Within HSE06+D3, GeI3 (R-3) is found to have a V/N of 46.6 Å³ per atom.
Within r²SCAN, copper zinc silicon sulfide (Pc) is found to have an average electron effective mass of 0.24 m_e.
Cd2Al2SiGeO8F2 (C2) (ε_[010] = -1.6%, uniaxial) was studied in r²SCAN, where its elastic strain energy equals 2.251 meV per atom and its tension-positive uniaxial stress equals -4.128 GPa.
Ag4Al3 (I4mm) (biaxial ε_∥ = +2.4%, (001) plane) was studied in mBEEF, where its mean density of states in a window of roughly ±0.2 eV centred on E_F equals 0.401 states/eV per atom.
Within r²SCAN, GeSn4S2Te3 (I4/mmm) is found to have a V/N of 28.2 Å³ per atom.
Within HSE12s, YRu3B2 (P6/mmm) is found to have a V/N of 12.8 Å³ per atom. When it is measured, the volume is 13.13 Å³/atom (diffraction).
Within AM05, calcium peroxide (I41/amd) (remark: doubtful: it includes the strain energy of another functional's geometry) is found to have an enthalpy of formation of -1.20 eV atom⁻¹. In experiments on CaO2 (CaC2 type, I4/mmm), the formation enthalpy is -157.5 kcal/mol (298 K).
Sr2CaPBi (P4/mmm) was studied in LDA, where its single-crystal elastic constant C44 equals 18.21 GPa, its Voigt-Reuss-Hill Poisson ratio ν_VRH equals 0.220, its aggregate compressional wave velocity V_P equals 3.994 km/s, its transverse elastic wave velocity in the polycrystal equals 2.394 km/s and its Debye temperature from elastic constants equals 244.3 K.